DFT results

When PbLi3 (space group Fm-3m, No. 225) is calculated with GGA-PBEsol, the electronic density of states near the Fermi level (within about 0.2 eV) is 0.328 states/eV per atom and the ⟨vF⟩ is 8.259 10⁵ m/s.
We ran SCAN on orthorhombic-II HfO2 (+2% biaxial strain parallel to (010)) and found that its calculated E_gap is 3.53 eV. When HfO2 (phase not stated) is measured, the band gap is 6.0 eV (gate dielectric).
We ran WC on Cd7SeSTe5 (space group Cm, No. 8) (same cell size and shape as Hg7SeSTe5) and found that its calculated minimum direct energy gap is 0.517 eV.
We ran GGA-PBEsol on WMo (space group Cmmm) (-1% biaxial strain in the (100) plane) and found that its unit-cell parameter a is 3.165 Å, its lattice parameter b is 4.398 Å, its lattice parameter c is 4.409 Å, its ρ is 15.14 g cm⁻³, its ⟨dNN⟩ is 2.709 Å and its shortest W–neighbor distance in the first coordination shell is 2.709 Å.
When Pb2HfTiO6 (space group P4mm) (-1% biaxial strain in the (001) plane) is calculated with PET-OMat-S (machine-learned potential), the V/N is 13.9 Å³/atom.
We ran r2SCAN meta-GGA on Cr2Bi2K2O7 (space group C2/m, No. 12) and found that its net magnetic moment μ is 0.00 μB per atom.
When Zn2CaMgO4 (space group P-42m, No. 111) is calculated with GGA-PBEsol (remark: doubtful: it includes the strain energy of another functional's geometry), the enthalpy of formation is -2.09 eV/atom.
We ran GGA-PBEsol on PtCoBaAs2 (space group I-4m2, No. 119) (same cell size and shape as BaCoNiAs2) and found that its calculated E_gap is 0.00 eV.
We ran DFT-LDA on BiGaPt6 (space group P4/mmm, No. 123) (remark: doubtful: it includes the strain energy of another functional's geometry) and found that its enthalpy of formation is -0.19 eV/atom.
We ran MACE-MPA-0 (machine-learned potential) on GaAl2N3 (space group Cm) (+1% biaxial strain in the (001) plane) and found that its V/N is 11.2 Å³/atom.
We ran GGA-PBE on NbTa2CN2 (space group Cm, No. 8) and found that its unit-cell parameter a is 10.51 Å, its lattice parameter b is 5.875 Å, its lattice parameter c is 5.298 Å, its ρ is 11.63 g cm⁻³, its ⟨dNN⟩ is 2.096 Å and its lattice parameter β (conventional cell) is 120.2 degrees.
We ran GFN1-xTB (tight binding) on AlB3P4 (space group P-43m, No. 215) and found that its calculated minimum direct energy gap is 0.507 eV.
When ordered CsTa0.5Nb0.5O3 (space group Pmm2, No. 25) (-3.6% equibiaxial strain in (001), other strain components zero) is calculated with r2SCAN meta-GGA, the calculated E_gap is 2.46 eV.
When AlGa2N3 (space group I-4m2, No. 119) is calculated with HSE06@PBE, the calculated minimum direct energy gap is 3.767 eV. In experiments on AlGa2N3 (alloy, P63mc), the band gap is 4.09 eV (film, photoluminescence peak).
We ran PET-OMat-S (machine-learned potential) on NiCoNbSi2 (space group I-4m2, No. 119) (remark: without LO-TO splitting) and found that its highest Γ-point phonon frequency is 530 cm^-1.
When Ta2CSi (space group Pmc21) is calculated with r2SCAN meta-GGA, the enthalpy of formation is -0.19 eV/atom.
When GaAl2As3 (space group P3m1) (on the lattice of GaAl2P3) is calculated with GGA-PBE, the low-frequency dielectric constant is 11.5.
When GaN (+1.6% biaxial strain parallel to (11-20)) is calculated with GGA-PBEsol, the V/N is 11.6 Å³/atom. Experiment gives unstrained GaN (P63mc) a volume of 11.52 Å³/atom (diffraction).
When ordered BaZr0.5Ti0.5O3 (space group Pmm2, No. 25) (uniaxial [001] strain of +1.5%, laterally clamped) is calculated with r2SCAN meta-GGA, the ⟨dNN⟩ is 2.149 Å, the shortest Ba–neighbor distance in the first coordination shell is 2.834 Å and the longest Ba bond length in the first coordination shell is 3.042 Å.
When SnHfSr2O6 (space group I4/m, No. 87) is calculated with RPBE, the enthalpy of formation is -2.79 eV/atom.
When hcp Ag (space group P63/mmc) (-1.2% biaxial strain in the (0001) plane) is calculated with GGA-PBE (remark: without LO-TO splitting), the highest Γ-point phonon frequency is 156 cm^-1.
When ordered Hf0.25Ti0.75Si (space group Pm, No. 6) (uniaxial [100] strain of -4.5%) is calculated with GGA-PBEsol, the V/N is 14.8 Å³/atom.
When ordered Mg0.5Zn0.5Te (space group P3m1, No. 156) is calculated with GGA-PBE, the c33 is 72.46 GPa and the c44 is 12.37 GPa.
When IrRu3O8 (space group Cmmm, No. 65) (-2% biaxial strain parallel to (010)) is calculated with GGA-PBE, the V/N is 10.4 Å³/atom.